## alpha-cristobalite GaPO<sub>4</sub>
r2SCAN results
remark: without LO-TO splitting
highest zone-center phonon: 1172 cm⁻¹

## Cd5S4Se in I-4
PET-OMAD-S (machine-learned potential) results
remark: without LO-TO splitting
highest zone-center phonon: 286 cm⁻¹

## Ag<sub>3</sub>As<sub>11</sub> in Cm, -1% (001) biaxial strain
MACE-MPA-0 (machine-learned potential) results
remark: without LO-TO splitting
highest zone-center phonon: 239 cm⁻¹

## SnAlMn in I4mm
HSE06 results
remark: without LO-TO splitting
highest zone-center phonon: 387 cm⁻¹

## AlIrRuZr in F-43m
rev-vdW-DF2 results
remark: without LO-TO splitting
highest zone-center phonon: 279 cm⁻¹

## Ga<sub>2</sub>In<sub>3</sub>As<sub>4</sub>Sb in R3m
PBEsol results
remark: without LO-TO splitting
highest zone-center phonon: 252 cm⁻¹

## Cd<sub>2</sub>SrO<sub>3</sub> in Immm
MACE-MPA-0 (machine-learned potential) results
remark: without LO-TO splitting
highest zone-center phonon: 489 cm⁻¹

## SiC in C2/m
r2SCAN results
remark: without LO-TO splitting
highest zone-center phonon: 942 cm⁻¹
experiment: SiC (3-layer polytype, F-43m): highest zone-centre phonon 795 cm⁻¹ (Raman)